DFT results

Crystal	Space group	System	Functional	Remark	Computed VBM–CBM gap [eV]	observed
TiSnS4	P3m1, trigonal	-2.25% uniaxial strain parallel to [11-20]	r2SCAN	-	0.48	-
MgLa2WO6	R-3, rhombohedral	(11-20) biaxial strain, ε = +3.6%	PBE	-	0.00	-
HfTiGe2	P21/m, monoclinic	-	PBEsol	-	0.00	-
MnNbAs2	P-3m1, trigonal	(0001) biaxial strain, ε = +1%	r2SCAN	-	0.00	-
SnZnO2	P3m1	-	r2SCAN	-	0.69	-
Ge3SiO8	P2	+1% biaxial strain in the (001) plane, other dimensions held	PBEsol	-	2.38	-
Ga5AlSb6	Cm, monoclinic	[010], [100] shear strain component = +5.4%	PBEsol	doubtful: the gap is so narrow that the bands may be crossed or inverted	0.06	-
Na2NiO2	P21/m	-	HSE06	-	3.48	-
In3Ga4As7	R3m, rhombohedral	-	SCAN	-	0.00	-
MgSnS2	P4/nmm	at 2 GPa	r2SCAN+rVV10	-	0.74	-
GdNbO4	I41/amd	-	PBEsol	-	3.60	GdNbO4 (monoclinic fergusonite, C2/c): band gap 4.93 eV (powder, UV-vis diffuse reflectance)
ZrO2	Pca21	-	optB88-vdW	-	3.95	ZrO2 (phase not stated): band gap 5.8 eV (gate oxide)